DFT results

Formula & Symmetry & Case & experiment & Method & Result \\
\hline
SnAt2 & - & freestanding sheet, two monolayers stacked with a 180° twist, astatine above tin & - & rVV10 & ionization potential 5.5 eV \\
AgGaSeS & P-4m2 & 2 + 2 superlattice & AgGaSeS (alloy, I-42d): band gap 2.33 eV (nanostructure, UV-vis absorption edge extrapolation) & DFT (r2SCAN) & calculated band gap Eg 0.6 eV \\
CaLaCu2Si2Ge2 & Amm2 & 1:1 superlattice & - & r²SCAN+D3(BJ) & electronic density of states near the Fermi level (within about 0.4 eV) 0.302 states/eV per atom \\
Ti4Sn2CP & P-3m1 & 1:1 superlattice & - & DFT-PBEsol & calculated band gap Eg 0.0 eV \\